Simulation summary

ordered CdS0.5Se0.25Te0.25 (space group I-4m2) (at 1.5 GPa) was studied in r2SCAN, where its volume equals 22.5 Å³/atom.
Within SevenNet-0 (machine-learned potential), PbTe2 (space group Pnnm) is found to have a volume of 39.0 Å³/atom.
Within PBEsol, Cs2PtCl2Br2 (space group Pmm2) is found to have a volume of 38.1 Å³/atom.
C38-type manganese aluminum germanide was studied in HSE06 (remark: doubtful), where its volume equals 16.5 Å³/atom. As measured, it has a volume of 15.15 Å³/atom (diffraction).
Within PBEsol, ordered CaMg2Te2.5S0.5 (space group C2/m) is found to have a volume of 26.0 Å³/atom.
Within PET-OMAD-S (machine-learned potential), ordered Hf0.5Zr0.5TaGe (space group I4mm) is found to have a volume of 18.1 Å³/atom.
Within r2SCAN, AlB3PNAs2 (space group Cm) is found to have a volume of 12.8 Å³/atom.
Sr2CuZnN (space group P4/mmm) was studied in r2SCAN, where its volume equals 21.7 Å³/atom.
Within SCAN, lithium strontium orthosilicate (space group I-42m) is found to have a volume of 11.1 Å³/atom.
Within r²SCAN+SOC, CaMgAu2In2 (space group P-3m1) is found to have a volume of 22.2 Å³/atom.
Within rVV10, I8BrCl3 (space group P1) is found to have a volume of 39.0 Å³/atom.
Within LDA, MgBeGe2P4 (space group I-4) is found to have a volume of 19.2 Å³/atom.
AgIn2PS2 (space group I-4m2) was studied in PBEsol, where its volume equals 24.4 Å³/atom.
Within PET-OMAD-S+D3(BJ) (machine-learned potential), ordered Hf0.5Zr0.25Ti0.25S2 (space group Pm) is found to have a volume of 19.7 Å³/atom.
NbPdGa (space group P-6m2) was studied in PBEsol, where its volume equals 15.4 Å³/atom.
BeZnPb2Sb2As2 (space group P1) was studied in HSE06, where its volume equals 27.8 Å³/atom.
ordered Ta0.5Nb0.5VO5 (space group Amm2) was studied in r2SCAN, where its volume equals 15.4 Å³/atom.
AlBN2 (space group Pmn21) was studied in LDA, where its volume equals 7.8 Å³/atom.
Within AM05, Ti2TaAl3 (space group P2/m) is found to have a volume of 15.9 Å³/atom.
Within TM, Co2Zn2Ge (space group P-3m1) is found to have a volume of 13.1 Å³/atom.
Ba2SrO3 (space group Cmcm) (at 6 GPa) was studied in HSE06, where its volume equals 18.0 Å³/atom.
Within SCAN, AlNiP (space group P4/nmm) is found to have a volume of 13.0 Å³/atom.
NbInPb (space group Cmcm) was studied in r²SCAN+SOC, where its volume equals 22.0 Å³/atom.
BaSrPdZn (space group R3m) was studied in HSE06, where its volume equals 36.4 Å³/atom.
Within vdW-DF2, ordered VSe1.25S0.75 (space group Cm) is found to have a volume of 22.5 Å³/atom.
RbCl2 (space group I4/mmm) was studied in mBEEF, where its volume equals 36.9 Å³/atom.
Zr3Sb (space group Pm-3m) was studied in BEEF-vdW, where its volume equals 22.2 Å³/atom.
Within HSE06, InAl5As3Sb3 (space group P3m1) (-0.5% biaxial strain in the (11-20) plane) is found to have a volume of 26.8 Å³/atom.
wurtzite beryllium oxide (space group P6_3mc) was studied in MS-B86bl, where its volume equals 7.0 Å³/atom. Experiment gives it a volume of 6.90 Å³/atom (diffraction).
MgGa2S3Te (space group P1) was studied in LDA, where its volume equals 23.5 Å³/atom.
Sr2CaPbTe4 (space group P2/m) (+0.5% uniaxial strain along [001]) was studied in HSE06, where its volume equals 35.7 Å³/atom.
Within r2SCAN, ordered In0.25Al0.75Sb (space group P-43m) (at 1 GPa) is found to have a volume of 30.3 Å³/atom.